DFT results

## B2 TmIn
DFT-PBE results
remark: 4f moments left out
net magnetization: 0.0 Bohr magnetons per atom

## tetragonal ordered Hf₀.₅Ti₀.₅Ni₃ in #123
DFT-r2SCAN results
net magnetization: 0.0 Bohr magnetons per atom

## monoclinic K₂S₂O₇ (potassium pyrosulfate) in #8
DFT-PBE results
net magnetization: 0.0 Bohr magnetons per atom

## V4C2N in P2/c
DFT-r2SCAN results
net magnetization: 0.0 Bohr magnetons per atom

## rhombohedral Cs₂CuInBr₆ in #166
r2SCAN+rVV10 results
net magnetization: 0.0 Bohr magnetons per atom

## orthorhombic VCr₂ReB₄ in #44
DFT-PBE results
net magnetization: 0.0 Bohr magnetons per atom

## orthorhombic KMoCl₄ in #36
r2SCAN+U+rVV10 results
net magnetization: 0.0 Bohr magnetons per atom

## hexagonal Sc₆NiSi₃ in #176
DFT-r2SCAN results
net magnetization: 0.0 Bohr magnetons per atom

## tetragonal V₂O(PO₄) in #141
DFT-PBE results
net magnetization: 0.0 Bohr magnetons per atom
experiment: VP0.5O2.5 (alloy, C2/c): saturation moment per atom 0.0675 μB (2 K, magnetisation)

## tetragonal LiAgB₂O₄ in #82
r2SCAN+rVV10 results
net magnetization: 0.0 Bohr magnetons per atom

## Ra2YInO5 in P4/nmm
DFT-r2SCAN results
net magnetization: 0.0 Bohr magnetons per atom

## tetragonal LuNiP in #109
DFT-r2SCAN results
net magnetization: 0.0 Bohr magnetons per atom